First-principles data

Q: What does PBEsol give for anatase titanium dioxide [I4$_{1}$/amd, #141] (biaxially strained by -1% in the (001) plane)?
A: The perpendicular strain ε$_{⊥}$ along the (001) normal is 1.600 %.

Task: estimate the PET-OMAD-S+D3(BJ) (machine-learned potential) result for YScGaN3 [Imm2].
Answer: volume 11 Å^3/atom

Q: What does PBEsol give for Bi2 Cl1 S3 Sc1 Se1 [Cm, #8] (biaxially strained by -0.75% in the (001) plane) (remark: doubtful: it relaxed to a cell whose proportions differ from the given one's by over 8%)?
A: The volume is 23 Å^3/atom.

Q: What does TM give for In5 Ru1 Y1 [P4/mmm, #123]?
A: The density of electronic states g(E) within roughly 0.2 eV on either side of the Fermi level is 0.401 states/eV per atom.

Task: estimate the PET-OMat-S (machine-learned potential) result for SiTe$_{2}$ (silicon ditelluride) [Pa-3, #205] (remark: doubtful: it includes the strain energy of another functional's geometry).
Answer: total energy relative to the octahedrally coordinated 1T polytype 127.0 meV/atom

Q: What does r2SCAN give for Ba1 La1 N5 Ti2 [P4/mmm, #123]?
A: The reflectance R at λ = 589 nm is 21.40 %, the n(589 nm) is 2.551, the extinction coefficient k at 589 nm is 0.611, the n(193 nm) is 1.977 and the extinction coefficient k at 193 nm is 1.263.

Task: estimate the PBEsol result for Ir2 Nb1 Ti1 Y1 [I-4m2, #119] (remark: without LO-TO splitting).
Answer: top zone-centre optical mode 288 1/cm

In experiments on C10H6S2 (P-1), the volume is 11.80 Å³/atom (298 K, diffraction).
Task: estimate the HSE06+D3 result for C10H6S2 [P-1].
Answer: volume 12 Å^3/atom

Q: What does MACE-MPA-0 (machine-learned potential) give for Mo2 Ru1 Ti2 [I4/mmm, #139]?
A: The lowest zone-center optical phonon frequency (negative if imaginary) is 115.3 1/cm.

Q: What does optB88-vdW give for F6 Pd1 Ta1 [Fm-3m, #225] (6 GPa)?
A: The calculated E$_{g}$ is 0.0 eV.

Task: estimate the PBEsol+D3 result for C2 K1 Rb1 [Cc, #9] (remark: doubtful: it includes the strain energy of another functional's geometry).
Answer: total energy with respect to the Pmmn-ordered phase 28.30 meV/atom

Task: estimate the PBEsol result for Cd2 Pb2 S1 Se3 [Cm, #8] (4.5 GPa) (remark: doubtful: the gap is so narrow that the bands may be inverted).
Answer: directional harmonic mean hole mass ⟨1/m$_{h}$*⟩⁻¹ 0.403 m_e

Task: estimate the PET-OMat-S (machine-learned potential) result for Co6 Fe1 Pd1 [Cmmm, #65] (remark: without LO-TO splitting).
Answer: top zone-centre optical mode 266 1/cm

Measurements on RhGe (Pnma) find a volume of 15.01 Å³/atom (diffraction).
Q: What does PBEsol give for RhGe (rhodium germanide) [P6$_{3}$mc, #186]?
A: The volume is 20 Å^3/atom.

Task: estimate the PBEsol result for O2 Sb2 Se1 [Immm, #71] (remark: without LO-TO splitting).
Answer: top zone-centre optical mode 285 1/cm

Q: What does GLLB-SC give for Ge2 Se1 Te1 [Pmn2$_{1}$, #31]?
A: The directional harmonic mean hole mass ⟨1/m$_{h}$*⟩⁻¹ is 0.248 m_e.